Computed values

According to DSH, copper selenate (CuSeO4) (space group C2/c, No. 15) has a computed widest gap near the Fermi level of 6.463 eV, a computed gap between filled and empty levels of 6.463 eV and a largest spin moment on one atom of 0.883 μB. In the lab, CuSeO4 (Pnma) shows an ordered moment of 0.9 μB (for Cu, 7.2 K).

At the CAM-B3LYP level, substitutional Cr on the Co site (Cr_Co) in double perovskite Sr2CoTeO6 (substituted fraction x = 1/4) (remark: doubtful) shows a computed widest gap near the Fermi level of 2.212 eV.

At the DFT (PBEsol) level, ordered In0.25Al0.75N (space group Pm, No. 6) shows a computed widest gap near the Fermi level of 2.185 eV and a computed gap between filled and empty levels of 2.185 eV.

At the DFT (PBEsol) level, a neutral Si interstitial (Si_i) in Ge5Si (space group P2/m, No. 10) (simulation box of 72 atoms) shows a computed widest gap near the Fermi level of 0.213 eV and a computed gap between filled and empty levels of 0.000 eV.

At the HSEsol level, substitutional Te on the I site (Te_I) (site 1 of 2) in cesium chromium triiodide (CsCrI3) (space group Pbcn, No. 60) (substituted fraction x = 1/24) (remark: doubtful) shows a computed widest gap near the Fermi level of 0.803 eV and a computed gap between filled and empty levels of 0.803 eV.

At the HSE12s level, the neutral H vacancy (V_H) in SrPtH4 (space group Immm, No. 71) (simulation box of 36 atoms) shows a computed widest gap near the Fermi level of 1.377 eV, a computed gap between filled and empty levels of 0.840 eV and a largest spin moment on one atom of 0.343 μB.

At the HISS level, In5AlAs2Sb4 (space group Pm, No. 6) shows a computed widest gap near the Fermi level of 0.636 eV and a computed gap between filled and empty levels of 0.636 eV.

At the hybrid DFT (HSE06) level, neutral antisite Sb on the Cd sublattice (Sb_Cd) in BaCaCdSb2 (space group Cmc2_1, No. 36) (simulation box of 30 atoms) (remark: doubtful: a hybrid seldom loses a moment, so this one has probably kept a false state from its start) shows a computed widest gap near the Fermi level of 0.484 eV, a computed gap between filled and empty levels of 0.000 eV, a net spin moment of the cell of 0.000 μB and a largest spin moment on one atom of 0.000 μB.

According to hybrid DFT (HSE06), neutral antisite Cs on the Rb sublattice (Cs_Rb) in Cs2RbInI4 (space group P2/m, No. 10) (simulation box of 32 atoms) has a computed widest gap near the Fermi level of 3.662 eV and a computed gap between filled and empty levels of 3.662 eV.

At the DD-RSH-CAM level, substitutional B on the C site (B_C) in KNiAu3C6N6 (space group P312, No. 149) (substituted fraction x = 1/12) (remark: doubtful) shows a computed widest gap near the Fermi level of 2.606 eV.

According to DFT (r2SCAN), substitutional In on the Ti site (In_Ti) in Hf2TiGeO8 (space group Pmmm, No. 47) (substituted fraction x = 1/4) has a computed widest gap near the Fermi level of 2.341 eV and a computed gap between filled and empty levels of 0.000 eV.

According to optB88-vdW, neutral antisite Te on the Se sublattice (Te_Se) (next to 1 Mg and 3 Zn) in ordered Mg0.25Zn0.75Se0.75Te0.25 (space group P3m1, No. 156) (simulation box of 32 atoms) has a computed widest gap near the Fermi level of 0.596 eV and a computed gap between filled and empty levels of 0.596 eV.

At the DFT (PBEsol) level, K4Y2Sb2Se7I (space group P1, No. 1) (middle dopant pair) (remark: doubtful) shows a computed widest gap near the Fermi level of 1.095 eV.

At the DFT (PBEsol) level, substitutional Sb on the Ge site (Sb_Ge) in Li2MgGeS4 (space group I-4, No. 82) (substituted fraction x = 1/5) shows a computed widest gap near the Fermi level of 1.537 eV and a computed gap between filled and empty levels of 0.275 eV.

According to evGW@r2SCAN, the neutral O vacancy (V_O) (next to 4 Li and 2 Ru) in Li3RuO4 (space group P2/c, No. 13) (simulation box of 32 atoms) has a computed widest gap near the Fermi level of 2.755 eV and a computed gap between filled and empty levels of 2.755 eV.

According to HISS, BaBi2Al2O7 (space group R32, No. 155) has a computed widest gap near the Fermi level of 5.124 eV and a computed gap between filled and empty levels of 5.124 eV.

At the DFT (r2SCAN) level, Zr substituting for Cu in delafossite CuGaO2 (space group R-3m) (7.69% Zr) (remark: doubtful: the moment doesn't fit the electron count, so bands are partly filled on this k-mesh) shows a computed widest gap near the Fermi level of 0.787 eV and a computed gap between filled and empty levels of 0.000 eV. As measured, undoped CuGaO2 (R-3m) has a band gap of 2.55 eV (powder, optical absorption).

According to r2SCAN0, FrMnF3 (space group Pm-3m, No. 221) has a computed widest gap near the Fermi level of 7.270 eV, a computed gap between filled and empty levels of 7.270 eV and a largest spin moment on one atom of 4.527 μB.

At the DFT (PBEsol) level, substitutional Pd on the Mg site (Pd_Mg) (site 1 of 2) in magnesium orthosilicate (Mg2SiO4) (space group P-3m1, No. 164) (substituted fraction x = 1/8) (remark: doubtful) shows a computed widest gap near the Fermi level of 1.513 eV. Experimentally, undoped Mg2SiO4 (forsterite, Pnma) has a band gap of 8.7 eV (300 K, normal-incidence specular reflectance).

According to DD-r2SCANH, a neutral Te interstitial (Te_i) in ordered ZnSe0.75Te0.25 (space group I-42m, No. 121) (simulation box of 32 atoms) has a computed widest gap near the Fermi level of 2.031 eV and a computed gap between filled and empty levels of 2.031 eV.

According to hybrid DFT (HSE06), monoclinic BaBiO3 (space group C2/m) has a computed widest gap near the Fermi level of 0.708 eV and a computed gap between filled and empty levels of 0.708 eV.

At the DFT (PBEsol) level, substitutional Au on the Cd site (Au_Cd) in ordered Mg0.25Cd0.75Te (space group P-43m, No. 215) (substituted fraction x = 1/12) shows a computed widest gap near the Fermi level of 0.817 eV and a computed gap between filled and empty levels of 0.000 eV.

At the DD-RSH-CAM level, CaP2O4H4 (space group C2/c) shows a computed widest gap near the Fermi level of 9.658 eV and a computed gap between filled and empty levels of 9.658 eV.

At the DFT (PBEsol) level, substitutional Si on the Zn site (Si_Zn) in chalcopyrite-type zinc tin phosphide (substituted fraction x = 1/8) shows a computed widest gap near the Fermi level of 0.394 eV and a computed gap between filled and empty levels of 0.000 eV. In experiments on undoped ZnSnP2 (chalcopyrite, I-42d), the band gap is 1.6 eV.